Computed values

Compound; Space group; Case; Functional; Remark; Result; expt.
rock-salt BaO; -; (001)-oriented surface, slab thickness = 13.7 Å; LDA; -; CBM depth below vacuum 1.46 eV; BaO (Fm-3m): electron affinity 1 eV (single crystal, approximate value, optical)
rock-salt BaSe; Fm-3m; (001) surface, 10.0 Å film; r2SCAN; -; ionization potential 4.43 eV; BaSe (cubic, Fm-3m): ionisation energy 4.7 eV (298 K, photoelectric threshold)
Sn2GeSe6; -; neutral vacancy on the Sn sublattice (VSn) in a sheet, periodic cell with 27 atoms; HSEsol; doubtful; ionization potential 6.00 eV; -
B2NP; R3m, rhombohedral; (11-20)-oriented surface, slab thickness = 4.3 Å; PBEsol; -; γ_surf 1.13 J/m^2; -
Al3PAs2; Cc; (010) surface, 11.9 Å film; PBEsol; -; theoretical band gap 0.94 eV; -
HfVO4; Cmmm, orthorhombic; (010)-oriented surface, slab thickness = 6.7 Å; PBE; -; work function 5.12 eV; -
Ca2Au2Pb; P4/mbm, tetragonal; (100)-oriented surface, slab thickness = 11.9 Å; PBEsol+D3(BJ); -; work function 2.95 eV; -
rutile RhO2; -; (110)-oriented surface, slab thickness = 12.7 Å; r2SCAN+rVV10; -; density of states N(E) averaged over approximately EF ± 0.2 eV 0.705 states/eV per atom; -
Cu3Sn2Bi; P-3m1, trigonal; -; LAK; -; density of states N(E) averaged over approximately EF ± 0.4 eV 0.388 states/eV per atom; -
Ta2CAl; R-3m, rhombohedral; (11-20)-oriented surface, slab thickness = 6.2 Å; PBE; -; density of states N(E) averaged over approximately EF ± 0.2 eV 0.506 states/eV per atom; -
NbWS2Se2; P-6m2, hexagonal; neutral vacancy on the S sublattice (VS), periodic cell with 24 atoms; PBE+D3(BJ); -; density of states N(E) averaged over approximately EF ± 0.4 eV 0.481 states/eV per atom; -
AlBAs2; R3m, rhombohedral; (11-20)-oriented surface, slab thickness = 3.7 Å; HSE06; -; theoretical smallest direct gap 2.232 eV; -
cubic BaZrO3; Pm-3m; -; HSEsol; -; "theoretical largest energy gap near the Fermi level 4.619 eV; theoretical HOMO-LUMO gap 4.619 eV"; band gap 5.0 eV (perovskite, powder, optical spectroscopy)
TiBi2AlO6; R-3, rhombohedral; (11-20)-oriented surface, slab thickness = 5.5 Å; PBEsol; -; CBM depth below vacuum 3.50 eV; -
PdNiGeSi; Pmn2_1, orthorhombic; -; PBE; -; average volume per atom 14.5 Å^3/atom; -
BaSrTi2O6; I4mm, tetragonal; substitutional As on the O site (AsO) (5-fold site), 16.7% As-doped; LDA+U; -; theoretical HOMO-LUMO gap 0.000 eV; -
Pb2Pd3As; R-3m, rhombohedral; neutral Pb on the Pd site (PbPd), periodic cell with 24 atoms; AM05; -; density of states N(E) averaged over approximately EF ± 0.4 eV 0.412 states/eV per atom; -
TaSi2; -; (0001) surface slab, about 9 Å thick, with hafnium in place of the outermost tantalum; PBEsol; -; "mean nearest-neighbor separation 2.595 Å; thickness between the outermost atoms 6.832 Å; substituent–host NN distance in the slab 2.671 Å"; -
WZ GaAs; -; (10-10)-oriented surface, slab thickness = 6.9 Å; HSE06@PBE; -; ionization potential 5.34 eV; GaAs (F-43m): ionisation energy 5.47 eV (vacuum-cleaved surface)
ScSbSeTe2; R3m, rhombohedral; 2D sheet, layer count 2; PBE+D3(BJ); doubtful; work function 5.61 eV; -
TaWS2Se2; P3m1, trigonal; substitutional As on the Se site (AsSe) (next to 3 Ta), 12.5% As-doped; rev-vdW-DF2; -; density of states N(E) averaged over approximately EF ± 0.4 eV 0.388 states/eV per atom; -
ordered MoS1.25Se0.75; P3m1, trigonal; substitutional Fe on the Mo site (FeMo) (site 3 of 4), 1-in-12 replacement; vdW-DF; -; "total spin magnetic moment of the cell 1.993 Bohr magnetons; maximum site-projected spin moment 1.230 Bohr magnetons"; -
Au2MgZnPt8; Cm, monoclinic; -; PBEsol; -; "average distance between Mg and its 12 nearest neighbours 2.795 Å; average distance between Zn and its 12 nearest neighbours 2.781 Å"; -
ZnIn2Se4; I-4; neutral Zn-on-In antisite (site 1 of 2), 35-atom cell, from the pure elements; LDA; doubtful: it includes the strain energy of another functional's geometry; formation energy E_f 1.16 eV; -